First-principles data

Calculations on LaNiO3 in R-3c, no. 167 (-1.5% (0001) biaxial strain) with r2SCAN+SOC yield a density of states within about 0.2 eV of the Fermi energy of 0.278 states/eV per atom, an elastic strain energy of 5.215 meV/atom and a mean in-plane stress (negative in compression) of -5.058 GPa. With MACE-MPA-0 (machine-learned potential), we obtain for Sr2CaIrS6 in P2_1/c, no. 14 an average volume per atom of 23.2 A^3/atom. With DFT (r2SCAN), we obtain for C4H7I2NTe2 in Cc, no. 9 (ε_[001] = +1.2%, uniaxial) an average volume per atom of 17.8 A^3/atom. Calculations on SrHSeBr in P63mc with revTPSS yield a hole effective mass mh* harmonically averaged over directions of 1.325 m0. Calculations on NaCdF3 in R3c (+1% uniaxial strain along [11-20]) with DD-PBE0 yield a threshold energy for strong absorption (10 per micrometer) of 9.393 eV, a power reflection coefficient at 589 nm of 2.170 %, a refractive index at 589 nm of 1.345, an imaginary refractive index (589 nm) of 0.000, a refractive index at 193 nm of 1.404 and an imaginary refractive index (193 nm) of 0.000. With DFT (LDA), we obtain for La2Cu2PbSn in P-6m2, no. 187 (-1.6% (0001) biaxial strain) an average volume per atom of 23.6 A^3/atom. With SCAN, we obtain for In4Al2P3As3 in P3m1, no. 156 an average volume per atom of 25.0 A^3/atom. Calculations on SnSi4 in I4_1/amd, no. 141 with DFT (LDA) yield an average volume per atom of 22.2 A^3/atom. Calculations on K2SiAsP in Ima2, no. 46 with MACE-MPA-0 (machine-learned potential) yield an average volume per atom of 28.7 A^3/atom. Calculations on AgSn in P6/mmm, no. 191 with DFT (LDA) yield a formation energy of 0.11 eV per atom. Calculations on LiCrTe2 in R-3m, no. 166 with hybrid DFT (HSE06) yield a highest spin moment of any atom of 3.420 μB. When LiCrTe2 (P-3m1) is measured, the ordered moment is 2.36 μB (for Cr, 4 K, neutron powder diffraction). Calculations on Ba2PtF6 in I4/mmm with DFT (r2SCAN) yield a ρ of 6.716 g/cm3, a mean nearest-neighbour distance of 2.334 Å, a unit cell dimension a of 4.495 Å, a unit-cell edge length c of 14.29 Å and an average distance from the Pt site to its 6 nearest neighbors of 2.165 Å. Calculations on Tl3ClBr2 in P-3m1, no. 164 with SCAN yield a formation energy of -1.04 eV per atom. With DFT (PBEsol), we obtain for Mg3HgZnS5 in R3m, no. 160 (+1% (11-20) biaxial strain) a calculated E_gap of 1.10 eV. Calculations on Cd2Pd6B in Fm-3m, no. 225 with hybrid DFT (HSE06) yield a calculated E_gap of 0.00 eV. Calculations on Sr2LuRuO6 in P4/mmm, no. 123 with DFT (PBEsol) (remark: not the ground state) yield a density of states within about 0.2 eV of the Fermi energy of 0.388 states/eV per atom and a highest spin moment of any atom of 1.626 μB. Experiment gives Sr2LuRuO6 (P21/c) an ordered moment of 2.1 μB (powder, for Ru, neutron diffraction).